K₄SeTe [No. 166]; DFT (PBEsol) (remark: doubtful: two programs disagree under PBEsol); reciprocal of the direction-averaged inverse hole effective mass 3.227 m_0
BaYLiAg [No. 139]; vdW-DF-cx; average volume per atom 28 A^3/atom
BaSbAs [No. 11]; DFT (PBEsol); average volume per atom 31 A^3/atom
Li₂ZnCl₄ [No. 111]; r²SCAN+D3(BJ); static relative permittivity 5
InGa₃PSb₃ [No. 25]; hybrid DFT (HSE06); calculated min. direct gap 0.536 eV
BaZn2Al3 [P6/mmm]; PET-OMAD-S (machine-learned potential); elastic stiffness c44 42.41 GPa; Poisson's ratio (Voigt–Reuss–Hill average) 0.233; longitudinal wave velocity of the polycrystalline aggregate 4.837 km s⁻¹; isotropic aggregate VS 2.853 km s⁻¹; Debye temperature from elastic wave velocities 345.4 K
Sn₄Ge₇Si [No. 156], under biaxial strain of -1% in the (0001) plane; GFN1-xTB (tight binding); elastic strain energy 1.825 meV/atom; average of the two in-plane principal stresses (tension taken as positive) -1.027 GPa
HfNb₃CN₂ [No. 44]; DFT (PBEsol); bulk modulus K 268 GPa
AlB5N6 [P3m1], +2.25% biaxial strain in the (0001) plane; PET-OMAD-S (machine-learned potential); average volume per atom 7 A^3/atom
zincblende CdSe, -1.6% axial strain in the [111] direction; WC; elastic strain energy 1.676 meV/atom; longitudinal stress in uniaxial tension (+) or compression (−) -0.897 GPa
SrAl2O4 [C2], +0.75% biaxial strain in the (010) plane; PET-OMat-S (machine-learned potential); average volume per atom 14 A^3/atom; vs expt.: unstrained SrAl2O4 (P21): volume 13.71 Å³/atom (diffraction)
Rh3NiGa2 [P2/m], on the lattice of Rh3PtGa2; DFT (PBEsol) (remark: without LO-TO splitting); highest Γ-point phonon frequency 226 cm-1